With DFT-LDA, we obtain for an As_Si center (next to 3 Hf and 6 Rh) in Rh3Hf3Si2Ge (space group P3, trigonal) (on 1 of 6 sublattice sites) (remark: doubtful: it includes the strain energy of another functional's geometry) a substitutional energy of 0.69 eV.

Measurements on CdO (Fm-3m) find a mean surface energy of 0.5 J/m² (rough surface enthalpy from heat of dissolution of powder, heat of solution calorimetry). With MACE-MPA-0 (machine-learned potential), we obtain for a CdO(110) slab (space group F-43m, cubic) (film thickness 10.8 Å) a specific surface energy of 0.71 J m⁻².

Calculations on an As_P (q = 0) center (next to 4 Al) in Al4InP3As2 (space group R3m, rhombohedral) (vs. pure elements, 40 atoms/cell) with DFT (PBEsol) (remark: doubtful: it includes the strain energy of another functional's geometry) yield a defect formation energy of 0.24 eV.

With r2SCAN+D3(BJ), we obtain for a V_Ti (q = 0) center (site 2 of 2) in ordered Zr0.25Ti0.75O2 (space group Cmmm, orthorhombic) (vs. pure elements, 24 atoms/cell) (remark: doubtful: it includes the strain energy of another functional's geometry) a defect formation energy of 16.44 eV.

Calculations on Au2Ni3Fe3 (space group P2/m, monoclinic) with DFT (PBEsol) yield a DOS within ~0.4 eV of E_F of 0.864 states/eV per atom, a degree of spin polarisation around E_F of -60.18 % and a maximum local spin moment of 2.809 μB.

With DFT (PBE), we obtain for a Cs_Ba center in Cr2BaAs2 (space group I4/mmm, tetragonal) (on 1 of 5 sublattice sites) a DOS within ~0.4 eV of E_F of 0.663 states/eV per atom, a total magnetization of the cell of 0.001 μB and a maximum local spin moment of 2.462 μB.

Calculations on Zn2CdMgSe4 (space group Cm, monoclinic) with PET-OMat-S (machine-learned potential) yield a mean atomic volume of 26.0 Å^3/atom.

Calculations on PdLi2H4 (space group I4/mmm, tetragonal) with DFT-LDA yield a reciprocal of the direction-averaged inverse hole effective mass of 1.191 m0, an isotropic shear modulus μ (Hill approximation) of 14.15 GPa, a Hill-averaged Young's modulus of 37.59 GPa, a C11 of 100.0 GPa and a C12 of 7.36 GPa.

Calculations on a V_Sr (q = 0) center in SnSrP (space group P4/nmm, tetragonal) (vs. pure elements, 24 atoms/cell) with SCAN (remark: doubtful: it includes the strain energy of another functional's geometry) yield a defect formation energy of 4.69 eV.

Calculations on a (11-20) slab of CdS (~8 Å thick, outermost S replaced by Te) with DFT (PBEsol) yield a calculated minimum vertical band gap of 1.849 eV.

Calculations on a Sb_Si center in FeB-type TiSi (space group Pnma, orthorhombic) (dopant: Sb, 12.5%) with DFT (PBEsol) yield a DOS within ~0.4 eV of E_F of 0.457 states/eV per atom.

Calculations on a 2D sheet of CrVCl6 with r2SCAN meta-GGA yield a maximum local spin moment of 2.789 μB.

With rev-vdW-DF2, we obtain for a 2D sheet of SnCuO2 (space group P4mm, tetragonal) (3 layers thick) a cleavage energy of 0.26 J m⁻².

Calculations on Cu2Sr2SiGe (space group Pmm2, orthorhombic) with DFT (PBEsol) yield a DOS within ~0.4 eV of E_F of 0.552 states/eV per atom.

When the (110) surface of GaP (F-43m) is measured, the electron affinity is 3.45 eV (single crystal, (110) face, cleaved surface, approximate preliminary value, photoemission). Calculations on the (110) surface of zinc-blende GaP (space group F-43m) (15.6 Å film) with HSE06@PBE yield an electron affinity of 3.86 eV.

With DFT (PBEsol), we obtain for alpha-ThSi2-type LaSi2 (space group I41/amd) a DOS within ~0.4 eV of E_F of 0.500 states/eV per atom.

With r2SCAN meta-GGA, we obtain for an Ag_Cd center in Al2CdSO3 (space group R-3m, rhombohedral) (on 1 of 4 sublattice sites) a unit-cell parameter a of 6.280 angstrom, a unit cell dimension c of 15.11 angstrom, an average distance from the impurity site to the 4 nearest atoms of 2.225 angstrom and a relative variation of the volume per atom of -0.518 %.

With DFT-LDA, we obtain for a 2D sheet of 2H-SnS2 (1 layer thick) (remark: doubtful: it includes the strain energy of another functional's geometry) a formation energy from the elements of -0.46 eV atom⁻¹.

With rev-vdW-DF2, we obtain for a 2D sheet of GaInSeTe (space group Cm, monoclinic) (1 layer thick) a nearest-neighbor distance averaged over all atoms of 2.605 angstrom, a geometric thickness (center to center of the outermost atoms) of 3.510 angstrom, a unit-cell parameter a of 4.035 angstrom and a b-axis lattice constant of 10.69 angstrom.

Measurements on MgGeO3 (C2/c) find a volume of 10.88 Å³/atom (293 K, diffraction). With MACE-MPA-0 (machine-learned potential), we obtain for MgGeO3 (space group Cm, monoclinic) a mean atomic volume of 11.3 Å^3/atom.

Calculations on Pd2W3GeSi3 (space group Fmm2, orthorhombic) with DFT (PBE) yield a mean atomic volume of 15.1 Å^3/atom.

With DFT (PBE), we obtain for an ordered Hf0.5Zr0.5N(001) slab (space group I4_1/amd, tetragonal) (film thickness 9.1 Å) a nearest-neighbor distance averaged over all atoms of 2.211 angstrom, a vertical distance between the film's topmost and bottommost nuclei of 7.017 angstrom and a separation of the closest pair of atoms of 2.114 angstrom.

Calculations on Rb5Ca2As3 (space group I4/mmm) with DFT (PBE) yield a calculated bandgap of 0.00 eV.

Calculations on Hf5Ga3 (space group P63/mcm) with DFT (PBEsol) yield a DOS within ~0.4 eV of E_F of 0.716 states/eV per atom.

With r2SCAN+D3(BJ)-ATM, we obtain for P substituting for S (site 3 of 3) in W2S3Se (space group P3m1) (1 in 12) a substitutional energy of 1.83 eV.

With WC, we obtain for the (11-20) surface of In2CTe (space group R3m) (7.9 Å film) an IP of 4.78 eV.

Experimentally, Ni0.5Pt0.5 (alloy, Fm-3m) has an ordered moment of 0.28 μB (for Ni, magnetic diffuse neutron scattering). Calculations on CuAu-type PtNi with DFT-LDA yield a DOS within ~0.4 eV of E_F of 1.546 states/eV per atom, a degree of spin polarisation around E_F of -39.37 % and a maximum local spin moment of 0.724 μB.

With DFT (PBEsol), we obtain for the (110) surface of AgGaTe2 (space group I-42d) (6.7 Å film) a nearest-neighbor distance averaged over all atoms of 2.612 angstrom, a vertical distance between the film's topmost and bottommost nuclei of 5.277 angstrom and a separation of the closest pair of atoms of 2.532 angstrom.

With DFT (PBEsol), we obtain for a ZrB12(001) slab (space group Fm-3m, cubic) (film thickness 7.4 Å) a DOS within ~0.2 eV of E_F of 0.226 states/eV per atom.

Calculations on the (10-10) surface of wurtzite CdTe (space group P63mc) (12.1 Å film) with DFT (PBE) yield a specific surface energy of 0.18 J m⁻².

With DFT (PBE), we obtain for a neutral Pb-on-S antisite in galena (PbS) (space group Fm-3m) (54-atom cell, S-rich) (remark: doubtful: it includes the strain energy of another functional's geometry) a defect formation energy of 4.56 eV.

Calculations on YFeAsS (space group P4/nmm, tetragonal) with SevenNet-l3i5 (machine-learned potential) (remark: doubtful: it relaxed to a cell whose proportions differ from the given one's by over 8%) yield a formation energy from the elements of -0.65 eV atom⁻¹.